Computed values

Crystal  Symmetry  Case  Theory  Result  measured
Y3ScHg4  Im-3m  -  PET-OMat-S (machine-learned potential)  Hill shear modulus 27.31 GPa; polycrystalline Young's modulus (Hill) 71.93 GPa; elastic stiffness constant C11 89.45 GPa; elastic stiffness constant C12 53.36 GPa; elastic stiffness constant C44 36.07 GPa  -
In5GaP6  P3m1  -  PET-OMat-S+D3(BJ) (machine-learned potential)  Hill shear modulus 31.70 GPa; polycrystalline Young's modulus (Hill) 82.20 GPa; elastic stiffness constant C11 115.3 GPa; elastic stiffness constant C12 46.02 GPa; elastic stiffness constant C13 38.30 GPa; elastic stiffness constant C33 130.2 GPa  -
Sn4SiGe5  Imm2  -  MACE-MPA-0 (machine-learned potential)  Hill shear modulus 19.99 GPa; polycrystalline Young's modulus (Hill) 53.30 GPa; Poisson's ratio (Voigt–Reuss–Hill average) 0.333; empirically estimated Vickers hardness 3.019 GPa; isotropic aggregate VP 3.902 km s⁻¹; transverse sound velocity vt of the polycrystalline aggregate 1.953 km s⁻¹  -
alpha-Ti  P6₃/mmc, No. 194  -  PET-OMAD-S (machine-learned potential)  Hill shear modulus 47.73 GPa; polycrystalline Young's modulus (Hill) 124.9 GPa; elastic stiffness constant C11 174.6 GPa; elastic stiffness constant C12 79.09 GPa; elastic stiffness constant C13 68.97 GPa; elastic stiffness constant C33 195.8 GPa  shear modulus = 44.8 GPa (polycrystal, annealed), Young's modulus = 117 GPa (hcp), C11 = 162.4 GPa (single crystal, 300 K), C12 = 92 GPa (hcp), C13 = 69 GPa (hcp, single crystal, 298 K), C33 = 181 GPa (hcp)
Cd₃S₂Te  I-4m2, No. 119  -  PET-OMAD-S (machine-learned potential)  Hill shear modulus 14.51 GPa; polycrystalline Young's modulus (Hill) 39.86 GPa; elastic stiffness constant C11 80.86 GPa; elastic stiffness constant C12 32.53 GPa; elastic stiffness constant C13 46.28 GPa; elastic stiffness constant C33 60.95 GPa  -
WN  P-6m2  on the lattice of TaN  CHGNet 0.3.0 (machine-learned potential)  Hill shear modulus 49.13 GPa; polycrystalline Young's modulus (Hill) 136.7 GPa; elastic stiffness constant C11 261.3 GPa; elastic stiffness constant C12 169.8 GPa; elastic stiffness constant C13 175.0 GPa; elastic stiffness constant C33 333.9 GPa  unstrained WN (phase not stated): Young's modulus = 390 GPa (single crystal)
SnPb₄Se₃Te₂  Cm, No. 8  -  GFN1-xTB (tight binding)  Hill shear modulus 47.02 GPa; polycrystalline Young's modulus (Hill) 121.3 GPa; Poisson's ratio (Voigt–Reuss–Hill average) 0.290; isotropic aggregate VP 4.216 km s⁻¹; transverse sound velocity vt of the polycrystalline aggregate 2.294 km s⁻¹; Debye temperature (elastic) 254.7 K  -
Hf2RhGa  Pmmm  -  PET-OMat-S (machine-learned potential)  Hill shear modulus 28.36 GPa; polycrystalline Young's modulus (Hill) 79.59 GPa; Poisson's ratio (Voigt–Reuss–Hill average) 0.403; isotropic aggregate VP 3.778 km s⁻¹; transverse sound velocity vt of the polycrystalline aggregate 1.520 km s⁻¹; Debye temperature (elastic) 195.9 K  -
gallium lutetium oxide GaLuO₃  R3, No. 146  keeping the GaScO₃ lattice  PET-MAD-S 1.6 (machine-learned potential)  Hill shear modulus 74.22 GPa; polycrystalline Young's modulus (Hill) 199.1 GPa; elastic stiffness constant C11 381.4 GPa; elastic stiffness constant C12 185.3 GPa; elastic stiffness constant C13 129.2 GPa; elastic stiffness constant C33 275.6 GPa  -
Ti2PtAl5  P2  -  PET-OMat-S (machine-learned potential)  Hill shear modulus 37.56 GPa; polycrystalline Young's modulus (Hill) 102.0 GPa; Poisson's ratio (Voigt–Reuss–Hill average) 0.358; isotropic aggregate VP 5.536 km s⁻¹; transverse sound velocity vt of the polycrystalline aggregate 2.601 km s⁻¹; Debye temperature (elastic) 346.5 K  -
magnesium gallium aluminum oxide Mg₂GaAl₃O₈  Cm, No. 8  -  MACE-MPA-0 (machine-learned potential)  Hill shear modulus 60.76 GPa; polycrystalline Young's modulus (Hill) 163.0 GPa; Poisson's ratio (Voigt–Reuss–Hill average) 0.341; isotropic aggregate VP 8.188 km s⁻¹; transverse sound velocity vt of the polycrystalline aggregate 4.022 km s⁻¹; Debye temperature (elastic) 617.4 K  -
cubic perovskite MnSrO₃  -  -  DFT-PBEsol  Hill shear modulus 115.1 GPa; polycrystalline Young's modulus (Hill) 287.3 GPa; largest on-site spin moment 2.460 μB; Poisson's ratio (Voigt–Reuss–Hill average) 0.248; isotropic aggregate VP 7.639 km s⁻¹; transverse sound velocity vt of the polycrystalline aggregate 4.421 km s⁻¹  ordered moment = 2.6 μB (cubic perovskite, for Mn)